Q: What does r2SCAN give for DyPt2Si in Pnma?
A: The coherence length without defects in r2SCAN is 484 nm, the London penetration depth without defects in r2SCAN is 86 nm, the product of λ and the phonons' mean square energy in r2SCAN is 157 meV² and the logarithmic mean energy of the phonons that couple in r2SCAN is 10.8 meV.

Q: What does strained cells' levels (r2SCAN, without spin-orbit coupling) give for Au4SnO4 (gold tin oxide) in P4_2/n, no. 86?
A: The holes' deformation potential is 3.1 eV.

As measured, FeGe (P213) has a volume of 12.89 Å³/atom (diffraction).
Task: estimate the r2SCAN result for FeGe (iron germanide) in C2/m, no. 12.
Answer: volume 14.2 Å³ per atom

Q: What does r2SCAN give for the (0001) face of Fe5Co4Ge (iron cobalt germanide) in R-3m, no. 166?
A: The work function is 4.73 eV.

Task: estimate the r2SCAN result for intermetallic MgRh2Sn (111) in Fm-3m, no. 225.
Answer: surface energy 1.61 J/m²

Task: estimate the r2SCAN result for intermetallic Y3ZrPd12 in P4/mmm, no. 123.
Answer: formation energy -0.88 eV per atom

As measured, Ag2Nb4O11 (Cc) has a volume of 12.12 Å³/atom (diffraction).
Task: estimate the r2SCAN result for Ag2Nb4O11 (silver niobium oxide) in Cc, no. 9.
Answer: volume 12.2 Å³ per atom

Q: What does r2SCAN+U give for NiV3O8 in P1 (remark: without scattering by spins)?
A: The lattice thermal conductivity along a at 300 K by the Boltzmann equation in r2SCAN+U is 5.41 W/(m K), the lattice thermal conductivity along b at 300 K by the Boltzmann equation in r2SCAN+U is 4.41 W/(m K), the lattice thermal conductivity along c at 300 K by the Boltzmann equation in r2SCAN+U is 4.43 W/(m K), the lattice thermal conductivity in its best direction at 300 K by the Boltzmann equation in r2SCAN+U is 5.49 W/(m K) and the mean lattice thermal conductivity with one isotope of each element at 300 K by the Boltzmann equation in r2SCAN+U is 4.81 W/(m K).